Computed values

* Na₆H₄ClF (C2/m): PET-MAD-S 1.6 (machine-learned potential) (remark: without LO-TO splitting) ω_max(Γ) 849 cm-1
* RuAgF₆ (P-31c), under 5 GPa: r²SCAN (remark: doubtful) harmonic average of the effective mass of holes over crystal directions 1.742 m_e
* Ba₄AsTe₂I (I4/mmm): M06-SX conduction-band effective mass 0.33 m_e
* Ni₂Mn (P-3m1): TM (remark: not the ground state) net magnetic moment μ 1.40 μB per atom
* ordered Zr₀.₇₅Ti₀.₂₅Sb (P-6m2), P-6m2 ordering, 0% unlike pairs: r2SCAN+SOC (remark: doubtful: it includes the strain energy of another functional's geometry) formation energy -0.72 eV per atom
* Sc₄Sb₂BiP (P-3m1): BEEF-vdW density of electronic states g(E) within roughly 0.2 eV on either side of the Fermi level 0.258 states/eV per atom
* Mn₂V₃AlS₈ (R-3m): PET-OMat-S (machine-learned potential) V/N 18.6 Å³ per atom
* Fe₂PtAl₃ (P4/mmm): PBEsol V/N 12.3 Å³ per atom
* gray As (R-3m), +2% uniaxial strain along [1-100]: vdW-DF3-opt2 V/N 22.2 Å³ per atom; vs experimental value: unstrained As (R-3m): volume = 21.30 Å³/atom (4 K, diffraction)
* güggenite (MgCu₂O₃), shear strain of +1.5% between the [100] and [001] directions: r²SCAN density of electronic states g(E) within roughly 0.4 eV on either side of the Fermi level 0.351 states/eV per atom, E(ε) − E(0) 0.454 meV atom⁻¹, σ_shear 0.968 GPa
* Li₂CuPS₄ (I-42m): HSE06 calculated band gap 2.87 eV
* ZrNb₂Al₄ (I4/mmm): PBEsol spectral reflectance at 589 nm 50.88 %, refractive index at 589 nm 3.542, optical extinction coefficient at a wavelength of 589 nm 2.866, refractive index at 193 nm 1.709, optical extinction coefficient at a wavelength of 193 nm 2.769
* TaCoNi₂ (P4/mmm): HSE12s bulk modulus B_0 259 GPa
* KMoOsO6 (P312): HSE06 net magnetic moment μ 0.33 μB per atom
* BiS2 (C2/m), -0.8% uniaxial strain along [001]: r2SCAN+D3(BJ) V/N 23.8 Å³ per atom
* Co2PdSe4 (P1), P1 order: LDA (remark: doubtful: it includes the strain energy of another functional's geometry) energy relative to the C2/m ordering 20.73 meV atom⁻¹
* COSe (R3m): r2SCAN+D3(BJ) V/N 23.0 Å³ per atom
* BaTa₂S₆ (C2/m): r²SCAN harmonic average of the effective mass of holes over crystal directions 0.598 m_e
* tetradymite-type Sb₂SeTe₂: HSEsol calculated band gap 0.24 eV; vs experimental value: band gap = 0.34 eV (296 K, optical transmission)
* SeO₂ (Pmc2₁), (010) in-plane biaxial strain of +2%, no out-of-plane cell relaxation: rev-vdW-DF2 (remark: doubtful: it relaxed to a cell whose proportions differ from the given one's by over 8%) conduction-band effective mass 0.94 m_e
* Zr₂OsCo (R-3m), -1.5% equibiaxial strain in (110): r²SCAN (remark: not the ground state) calculated band gap 0.00 eV
* Sr2N (R-3m): rVV10 lowest zone-center optical phonon frequency (negative if imaginary) 98.48 cm-1
* LaLu₅IrTe₂ (Amm2): r²SCAN formation energy -0.86 eV per atom
* MoSbF₆ (P3): PET-OMat-S (machine-learned potential) (remark: not the ground state) V/N 18.5 Å³ per atom